C6Si5Sn (Pm, no. 6) was studied in DFT (PBE) (remark: doubtful: it includes the strain energy of another functional's geometry), where its formation energy equals -0.04 eV atom⁻¹. Within LAK, a Pd dopant on a Pt site in sperrylite (platinum diarsenide) (1 in 8) (remark: doubtful: it includes the strain energy of another functional's geometry) is found to have a ΔE_sub of 1.03 eV. An ultrathin sheet of Sc4Se3Te3 (P2/m, no. 10) (1 layer) was studied in PBE+D3(BJ), where its mean nearest-neighbour distance equals 2.708 Å, its out-of-plane distance between the outermost atoms equals 6.780 Å, its lattice parameter a equals 3.955 Å and its lattice parameter b equals 6.862 Å. Within PBE+D3(BJ), the (11-20) Al3NP2 surface (P3m1, no. 156) (3.6 Å film) is found to have a CBM depth below vacuum of 4.10 eV. Within DFT (LDA), the (101) surface of Zr2Al (I4/mcm) (12.7 Å film) (remark: doubtful: it includes the strain energy of another functional's geometry) is found to have an E_surf of 1.89 J/m². the (10-10) AuCuSb2 surface (P-3m1, no. 164) (3.8 Å film) was studied in PET-MAD-S 1.6 (machine-learned potential), where its E_surf equals 0.32 J/m². Within DFT (PBE), the (10-10) MoRe surface (R-3m, no. 166) (4.0 Å film) is found to have a workfunction of 4.25 eV. The (100) surface of LuNi2B2C (I4/mmm) (5.1 Å film) was studied in DFT (PBEsol), where its near-Fermi-level density of states (DOS, window half-width ≈ 0.2 eV) equals 0.492 states/eV per atom. the (0001) alpha-zirconium surface (12.8 Å film) was studied in DFT (PBE), where its near-Fermi-level density of states (DOS, window half-width ≈ 0.2 eV) equals 1.286 states/eV per atom. Cl6CsPdRb (F-43m, no. 216) was studied in MACE-MPA-0 (machine-learned potential), where its compression modulus equals 9 GPa. Within DFT (LDA), alpha-quartz germania (P3_121, no. 152) is found to have a V/N of 12.9 Å³/atom. In the lab, it shows a volume of 13.53 Å³/atom (diffraction). Within DFT (PBE), the (110) Pt2Mo-type Ni2V surface (10.3 Å film) is found to have an E_surf of 2.24 J/m². Within DFT (PBE), the (110) AlB2Re2 surface (Cmmm, no. 65) (8.8 Å film) is found to have a workfunction of 4.81 eV. AlMo3W2 (Pm, no. 6) was studied in EAM (force field), where its shear modulus (VRH average) equals 97.22 GPa, its VRH-averaged elastic modulus E equals 253.7 GPa, its highest Γ-point phonon frequency of the simulation cell equals 305.4 1/cm, its ΔH_mix relative to WMo (P2/m) and AlMo (P2/m) equals 107.4 meV atom⁻¹, its VRH Poisson's ratio equals 0.304 and its longitudinal wave speed cL in a polycrystal equals 5.449 km/s. Within DFT (r2SCAN), the (11-20) surface of NaFeO2 (R-3m) (5.7 Å film) (remark: doubtful) is found to have a VBM depth below vacuum of 3.75 eV. Within DFT (PBE), the (11-20) rhombohedral germanium monotelluride surface (6.3 Å film) is found to have a VBM depth below vacuum of 4.93 eV.